Formula & Symmetry & measured & Functional & Result \\
\hline
ZrTe$_{2}$ & P6$_{3}$/mmc & ZrTe2 (P-3m1): formation enthalpy -294.1 kJ/mol (powder, 298.15 K, fluorine combustion calorimetry) & r2SCAN+D3(BJ) & formation energy from the elements -0.94 eV/atom \\
inverse perovskite Sr$_{3}$SnO & - & - & GAM & compression modulus 37 GPa \\